Hf3Te2 (I4/mmm), +2.4% biaxial strain in the (001) plane by HSE12 → DOS within ~0.2 eV of EF 0.304 states/eV per atom
Al3N2As (I-4m2) by GGA-PBEsol → C33 136.7 GPa, C44 83.05 GPa, Poisson's ratio νH in the Hill approximation 0.335, Vickers hardness (empirical model) 7.591 GPa, polycrystalline P-wave velocity 7.372 km/s, S-wave velocity of the polycrystalline material 3.676 km/s
TiZr2C2 (Immm), +1% biaxial strain in the (001) plane by GGA-PBEsol → DOS within ~0.2 eV of EF 0.509 states/eV per atom, total energy per atom referenced to zero strain 3.688 meV per atom, average in-plane normal stress (+ tensile, − compressive) 4.139 GPa
In2Ga3AlAs6 (C2), C2 order with 36% unlike pairs by MS0 (remark: doubtful: it includes the strain energy of another functional's geometry) → energy per atom referenced to the C222 atomic arrangement -1.617 meV per atom
FeIr3 (P63/mmc), lattice fixed to that of MoIr3 by GGA-PBEsol → magnetic moment per atom 0.71 Bohr magnetons per atom
La6GeBi2 (Amm2) by HSE06 hybrid DFT → calculated Eg 0.00 eV
tetragonal rutile VO2, spin-parallel state by WC → atomic volume 9.7 Å^3/atom [expt.: VO2 (P42/mnm): volume 9.77 Å³/atom (diffraction)]
Mn5Co6Si (Immm) by r2SCAN meta-GGA → magnetic moment per atom 1.75 Bohr magnetons per atom